- Sc2Ni2Si (Immm), -1.5% biaxial strain in the (001) plane: r2SCAN meta-GGA longest distance from Ni to its first shell of neighbours 2.753 Å, strain normal to the (001) plane 1.547 %
- Ag4Br3I (Pm-3m, cubic): PET-OMAD-S (machine-learned potential) volume 24 Å³/atom
- MgHgS2 (P-4m2, tetragonal), -1% uniaxial strain along [100]: DFT (PBEsol) energy relative to the unstrained cell 0.366 meV/atom, uniaxial stress, positive in tension -0.486 GPa
- Mo2RuNi (P4/mmm, tetragonal): HSE06 hybrid DFT calculated band gap 0.0 eV
- InGa2Al2N5 (I-4m2, tetragonal): DFT (PBEsol) calculated smallest direct gap 1.444 eV
- CdSiP2 (I-42d, tetragonal), +1% uniaxial strain along [100]: N12 calculated smallest direct gap 1.489 eV [measured: unstrained CdSiP2 (chalcopyrite, I-42d): smallest direct gap 2.71 eV (90 K, thermoreflectance)]
- Mg4Co (I4/m, tetragonal): PBEsol+DMFT largest lasting moment of a d shell in the paramagnet 0.259 μB, largest instantaneous moment of a d shell 1.286 μB, mass enhancement of the quasiparticles 1.404
- Y2ZrInN (P4/mmm, tetragonal): HSE06 hybrid DFT calculated band gap 0.0 eV
- Y2SnS4 (C2/m): MACE-MPA-0 (machine-learned potential) (remark: without LO-TO splitting) highest zone-center phonon 287 cm-1
- CrGe2 (P6222, hexagonal): DFT (PBEsol) (remark: without LO-TO splitting) highest zone-center phonon 289 cm-1
- Ca2SnO4 (Pbam, orthorhombic), -3% biaxial strain in the (001) plane: HSE06 hybrid DFT lowest optical phonon at the zone centre (negative if imaginary) 112.5 cm⁻¹
- Ag2Hf2NbPO10 (C2): r2SCAN+D3(BJ) (remark: doubtful: it includes the strain energy of another functional's geometry) energy of mixing from AgHfPO5 and AgHfNbO5 in the C2/c structure 9.535 meV/atom
- Pt3Ni2Au (P4/mmm, tetragonal), at 5 GPa: PBEsol+SOC magnetic moment 0.3 μB/atom
- HfNi2Si2 (I4/mmm, tetragonal): TPSS density of states within about 0.2 eV of the Fermi level 0.514 states/eV per atom
- Rb2AuCuSe2 (C2/m), +1% uniaxial strain along [001]: SevenNet-0 (machine-learned potential) energy relative to the unstrained cell 0.255 meV/atom, uniaxial stress, positive in tension 0.239 GPa
- VAu4 (C2/m, monoclinic): DFT (PBEsol) mean distance from the V site to its 12 nearest neighbours 2.837 Å
- Zr4AlGa (I422, tetragonal): DFT (PBEsol) elastic constant C33 145.7 GPa, elastic constant C44 75.51 GPa, Drude plasma energy (mean over directions) 3.494 eV, Drude plasma energy (in the basal plane) 3.090 eV, Drude plasma energy (along c) 4.188 eV, resistivity times mean free path, ρλ (mean over directions) 13.99 10⁻¹⁶ Ω m²
- Cu2CdSiS2Te2 (C2): BEEF-vdW lowest optical phonon at the zone centre (negative if imaginary) 46.85 cm⁻¹
- scheelite-type SrMoO4: DFT (PBEsol) lowest optical phonon at the zone centre (negative if imaginary) 90.50 cm⁻¹, mean lattice thermal conductivity at 300 K 3.002 W/(m K), lattice thermal conductivity across the c axis at 300 K 3.127 W/(m K), lattice thermal conductivity along the c axis at 300 K 2.753 W/(m K), mean lattice thermal conductivity at 300 K with a single isotope of each element 3.037 W/(m K) [measured: thermal conductivity 4.2 W/(m K) (in the basal plane, 300 K), thermal conductivity 4.2 W/(m K) (tetragonal, single crystal, along c, 300 K)]
- LiSO3F (C2/m, monoclinic), -1.5% biaxial strain in the (001) plane: r2SCAN+D3(BJ) volume 12 Å³/atom [measured: unstrained LiSO3F (C2/m): volume 13.50 Å³/atom (diffraction)]
- Zr2SSeTe2 (Pm, monoclinic): r2SCAN+rVV10 volume 28 Å³/atom
- BaInGa2Ge (Imm2, orthorhombic): r2SCAN+D3(BJ) (remark: doubtful: it includes the strain energy of another functional's geometry) formation energy -0.4 eV/atom
- Zr3FeO (Pm-3m, cubic): PET-OMat-S (machine-learned potential) (remark: not the ground state) shear modulus (Hill average) 48.35 GPa, Young's modulus (Hill average) 128.8 GPa, elastic constant C11 197.4 GPa, elastic constant C12 93.15 GPa, elastic constant C44 45.98 GPa, Poisson's ratio (Hill average) 0.332
- Zn2SiGeSe6 (R3, rhombohedral): DD-r2SCANH calculated smallest direct gap 1.216 eV